First-principles data

Calculations on MoCrS4 (P-6m2) with PBE+D3(BJ) yield an atomic volume of 16.5 Å³ per atom.
With GGA-PBE, we obtain for Hf1 N4 Ti2 Zr1 (Cmme) an atomic volume of 10.9 Å³ per atom.
With r²SCAN, we obtain for O5 Sn1 W1 (I4mm) (at 3 gigapascals) an atomic volume of 18.0 Å³ per atom.
Calculations on C1 Ti3 Tl1 (Pm3̄m) with PET-OMat-S (machine-learned potential) yield an atomic volume of 15.4 Å³ per atom.
Calculations on B1 N6 Sc5 (P3m1) with PET-OMAD-S (machine-learned potential) yield an atomic volume of 12.9 Å³ per atom.
Calculations on C1 Si1 (P6̄m2) with GFN1-xTB (tight binding) yield an atomic volume of 16.0 Å³ per atom. As measured, C1 Si1 (R3m) has a volume of 10.35 Å³/atom (diffraction).
With GGA-PBE, we obtain for Ca1 Ge2 Hf1 Mg1 (Cmmm) (ε_biax = +2% in the (001) plane) an atomic volume of 21.5 Å³ per atom.
With PET-MAD-S 1.6 (machine-learned potential), we obtain for Ga1 N2 Y1 (P4/mmm) an atomic volume of 12.6 Å³ per atom.
With GGA-PBEsol, we obtain for Hf1 W1 (P4/mmm) an atomic volume of 18.2 Å³ per atom.
Calculations on Ni4Ag5Sn3 (P3m1) (at 1.5 GPa) with PET-OMat-S (machine-learned potential) yield an atomic volume of 16.2 Å³ per atom.
Calculations on Nb1 P2 Ru1 (P3m1) (at 6 gigapascals) with PET-OMat-S (machine-learned potential) (remark: doubtful: it relaxed to a cell whose proportions differ from the given one's by over 8%) yield an atomic volume of 16.3 Å³ per atom.
Calculations on As1 Sb1 Se2 Te1 (P2/m) with rev-vdW-DF2 yield an atomic volume of 26.8 Å³ per atom.